Calculated properties

DFT-HSE06 gives tetragonal Ti2MnPt2CuAl2 (space group P-4m2) an average DOS within approximately ±0.2 eV of the Fermi level of 0.115 states/eV per atom.
AM05 predicts that tetragonal ScPb2TaO6 (space group P4/mbm) (remark: doubtful: it includes the strain energy of another functional's geometry) has a configurational energy (I4/m ordering taken as zero) of 15.91 meV/atom.
DFT-PBEsol predicts that orthorhombic TiNbMo5 (space group Fmm2) has a cell volume per atom of 16 Å3/atom.
DFT-r2SCAN gives C13H11Br2N2Sb (space group Cm) (at 2 GPa) (remark: without LO-TO splitting) a highest phonon wavenumber at q = 0 (without LO–TO splitting) of 3214 cm-1.
MACE-MPA-0 (machine-learned potential) gives Hf2CrMn (space group Fm-3m) (-3% uniaxial strain along [111]) a strain energy E_s of 6.411 meV/atom and a σ_uniaxial (tensile > 0) of -4.287 GPa.
optB86b-vdW gives Ca2Au2Ga3Al (space group Cm) (remark: doubtful: it includes the strain energy of another functional's geometry) a formation energy of -0.6 eV atom⁻¹.
DFT (LDA) gives rhombohedral InSbS2 (space group R3m) (+0.75% biaxial strain in the (0001) plane) (remark: doubtful) an effective mass of electrons of 0.26 m0.
rSCAN predicts that orthorhombic V3B4 (space group Immm) has an average DOS within approximately ±0.2 eV of the Fermi level of 0.390 states/eV per atom.
DFT-PBEsol predicts that hexagonal Nb2SiC (space group P6_3/mmc) (+2% biaxial strain in the (0001) plane, other dimensions held) has an average DOS within approximately ±0.2 eV of the Fermi level of 0.369 states/eV per atom, a strain energy E_s of 14.83 meV/atom and an average in-plane normal stress (+ tensile, − compressive) of 8.435 GPa.
DFT-PBEsol gives tetragonal YRh2P2 (space group P4/nmm) (-1% uniaxial strain along [001]) a computed bandgap energy of 0.0 eV.
DFT-r2SCAN predicts that Cr2PtPdNi2 (space group P4/mmm) (remark: not the ground state; doubtful) has an average DOS within approximately ±0.2 eV of the Fermi level of 0.974 states/eV per atom, a G_H of 102.8 GPa, a Young's modulus (Voigt–Reuss–Hill average) of 271.0 GPa, a C11 of 448.1 GPa, a C12 of 111.8 GPa and a C13 of 200.4 GPa.
DFT-PBEsol predicts that hexagonal ZnTe (space group P6_422) (at 4 GPa) has an effective mass of electrons of 0.23 m0. Experimentally, ZnTe (F-43m) at ambient pressure has an electron mass of 0.13 m_e.
DFT-PBEsol predicts that rhombohedral Ca4PdS6 (space group R-3c) has an effective mass of electrons of 0.34 m0.
r²SCANh predicts that monoclinic Sr4Al2Ge2AsP (space group Pm) has a computed minimum direct energy gap of 1.302 eV and a median photon energy of the optical transitions of 3.241 eV.
SOGGA predicts that monoclinic PbSnCdSe3 (space group P2_1/m) has a formation energy of -0.4 eV atom⁻¹.
DFT-PBEsol gives rhombohedral Ba2LaTaO6 (space group R-3) a cell volume per atom of 16 Å3/atom.